Calculated properties

| Compound | Symmetry | Case | Theory | Remark | Result | expt. |
|---|---|---|---|---|---|---|
| Lu₃O₈ | No. 189 | - | DFT-r2SCAN | - | mean density of states in a window of roughly ±0.4 eV centred on EF 0.787 states/eV per atom | - |
| Sr₂FeNbO₆ | No. 225 | - | DFT-r2SCAN | - | largest local magnetic moment (spin contribution) 4.130 Bohr magnetons | - |
| Sr₂MnWO₆ | No. 14 | biaxially strained by +2.4% in the (100) plane | DFT-HSE06 | not the ground state | calculated bandgap 2.81 eV | - |
| scheelite-type CaMoO₄ | - | [110]–[001] shear strain: +6.75% | DFT-HSE06 | - | calculated bandgap 5.04 eV | unstrained CaMoO4 (I41/a): band gap = 3.87 eV (powder, optical band gap) |
| Nb12WO33 | C2 | - | DFT-r2SCAN | - | volume 13.9 Å3/atom | - |
| YPdSi | No. 194 | - | OFR2 | - | formation energy -0.96 eV atom⁻¹ | - |
| LaAlF6 | Fm-3m | -1% uniaxial strain along [110] | rSCAN | - | volume 17.5 Å3/atom | - |
| Sr₂CaNP | No. 74 | - | DFT-r2SCAN | - | harmonic average of the effective mass of holes over crystal directions 0.392 m_0; max. Γ phonon freq. (computed cell) 434.3 cm^-1 | - |
| Al₂PoTe₂ | No. 44 | - | DFT-PBEsol | - | lowest q = 0 optical phonon frequency ν_opt (minus sign if imaginary) 23.20 cm^-1 | - |
| Rh₈Au | No. 139 | -3% biaxial strain in (001), no Poisson relaxation | DFT-r2SCAN | doubtful | energy relative to the unstrained structure 52.27 meV/atom | - |
| Cu₂In₅ | No. 12 | - | SevenNet-0 (machine-learned potential) | doubtful: it relaxed to a cell whose proportions differ from the given one's by over 8%; without LO-TO splitting | maximum zone-center phonon frequency (no LO-TO splitting) 172 cm^-1 | - |
| Cu₆PbWS₈ | No. 216 | - | DFT-r2SCAN | - | mass density 5.287 g cm⁻³; mean nearest-neighbour distance 2.293 Å; lattice parameter a 10.89 Å; avg. NN distance at the S site (4 neighbors) 2.335 Å | - |
| Zr2Ag2Ga3Sn | Fmmm | - | SevenNet-0 (machine-learned potential) | doubtful: it relaxed to a cell whose proportions differ from the given one's by over 8% | formation energy -0.36 eV atom⁻¹ | - |
| C11H15CuCl2N2O2 | P1 | at 1 GPa | PBEsol+DMFT | - | largest local d moment surviving at long times in the paramagnet 0.038 Bohr magnetons; largest instantaneous d-shell magnetic moment 0.741 Bohr magnetons | - |
| Te3As4 | R-3m | - | rev-vdW-DF2 | - | volume 26.1 Å3/atom | - |
| Hf₄GaGeSi₂ | No. 187 | - | DFT (LDA) | - | formation energy -0.49 eV atom⁻¹ | - |
| ZrMo3S7Te | P3m1 | - | N12 | - | calculated bandgap 0.00 eV | - |
| SnSi7C2 | Cm | -0.8% biaxial strain in the (001) plane | DFT-r2SCAN | - | lattice parameter a 11.89 Å; cell length b 3.595 Å; unit-cell parameter c 8.906 Å; mass density 3.359 g cm⁻³; mean nearest-neighbour distance 2.111 Å; minimum first-shell distance around Si 1.905 Å | - |
| Kr | Fm-3m | - | HSE06+BSE | - | median photon energy of the optical transitions 10.08 eV | - |
| CsCl-type LaSb | - | - | DFT-HSE06 | - | mean density of states in a window of roughly ±0.2 eV centred on EF 0.407 states/eV per atom; average electron speed at the Fermi level 4.558 10⁵ m/s | - |
| C6H8N10O10 | P-1 | +1.6% biaxial strain in the (010) plane | r2SCAN+D3(BJ) | - | energy relative to the unstrained structure 0.572 meV/atom; half-trace of the in-plane stress tensor (compression negative) 0.567 GPa | - |
| Rb2AuRhF6 | Fm-3m | - | M08-SO | - | calculated Eg^dir 6.340 eV | - |
| NbMo₄PtAl₂ | No. 6 | - | PET-OMAD-S (machine-learned potential) | without LO-TO splitting | maximum zone-center phonon frequency (no LO-TO splitting) 372 cm^-1 | - |
| Ti2V3Rh | R-3m | - | DFT-HSE06 | - | B0 198 GPa | - |